Computed values

monoclinic YSbS3 in #11 | DFT (PBEsol) | formation energy: -1.2 eV atom⁻¹
orthorhombic TiCuZnIn in #47 | optB88-vdW | V/N: 16 Å³ per atom
orthorhombic MnCoNi4 in #25 | PBEsol+DMFT | max. long-lived d moment (PM state): 3.385 Bohr magnetons | max. instantaneous d moment: 3.582 Bohr magnetons
tetragonal ordered Mg0.75Cd0.25Te in #115 | DFT (PBEsol) | V/N: 33 Å³ per atom
AuAlS2 in R-3m | DFT (PBEsol) | harmonic mean of the directional hole effective masses: 0.600 m₀ | G_Hill: 30.48 GPa | Young's modulus (Voigt–Reuss–Hill average): 81.79 GPa | elastic stiffness c11: 113.6 GPa | elastic stiffness c12: 38.71 GPa
Rb2TaSI5 in I4mm | DFT (PBEsol) | harmonic mean of the directional hole effective masses: 0.729 m₀
wolframite indium orthoniobate | G0W0+BSE | EB of the lowest-lying direct exciton: 0.774 eV | EX (lowest bright state): 4.837 eV | BSE refractive index at 589 nm: 2.184
trigonal Ga4B2PSb5 in #156 | hybrid DFT (HSE06) | V/N: 24 Å³ per atom
Ga2AlPSb2 in P3m1, +1% biaxial strain in the (10-10) plane | HISS (remark: doubtful) | computed band gap: 0.3 eV
tetragonal BeCN2 in #119 | r2SCAN-L (remark: doubtful) | harmonic mean of the directional hole effective masses: 0.793 m₀
monoclinic Hf2TaReS4Se4 in #12 | vdW-DF (remark: doubtful: it includes the strain energy of another functional's geometry) | formation energy: -1.0 eV atom⁻¹
CdZn3Te3S in Amm2 | PET-MAD-S 1.6 (machine-learned potential) | compression modulus: 49 GPa
cubic La3ScS in #221 | r2SCAN-L | formation energy: -0.7 eV atom⁻¹
tetragonal Ru2FePd5 in #139 | DFT (PBEsol) (remark: not the ground state) | polycrystalline transverse sound velocity: 2.905 km/s | ΘD (elastic): 401.9 K
orthorhombic Ba5Sb3P in #36 | r2SCAN+rVV10 | formation energy: -1.3 eV atom⁻¹
trigonal ordered CdS0.5Se0.5 in #156 | Stillinger-Weber (force field) | energy relative to the P-4m2 phase: 1.66 meV per atom
orthorhombic ZrSnO4 in #65, at 2 GPa | HISS | lowest optical-branch frequency at the BZ center (negative for an imaginary mode): 130.6 cm⁻¹
CoB in Cmcm | r2SCAN-L | V/N: 8 Å³ per atom; vs experiment: CoB (Pnma): volume 7.86 Å³/atom (diffraction)
cubic ordered NiSn1.25Ge0.75 in #215 | HISS | V/N: 18 Å³ per atom
tetragonal HfTi2Au in #123 | RPA@r2SCAN | formation energy: -0.2 eV atom⁻¹
orthorhombic CaCdZn2S4 in #38 | hybrid DFT (HSE06) | computed band gap: 2.6 eV
orthorhombic IrB (iridium monoboride) in #62 | TM | computed band gap: 0.0 eV
orthorhombic MgZn3Se2Te2 in #38 | vdW-DF3-opt1 | effective mass of electrons: 0.10 m₀
V3Co2Ir in C2/m | DFT (PBEsol) | density of states within about 0.4 eV of the Fermi energy: 1.151 states/eV per atom | G_Hill: 94.41 GPa | Young's modulus (Voigt–Reuss–Hill average): 253.0 GPa | maximum zone-centre phonon frequency ω_max of the modelled cell: 279.4 cm⁻¹ | mixing enthalpy with respect to P4/mmm VIr and P4/mmm VCo: -3.312 meV per atom | VRH Poisson's ratio: 0.340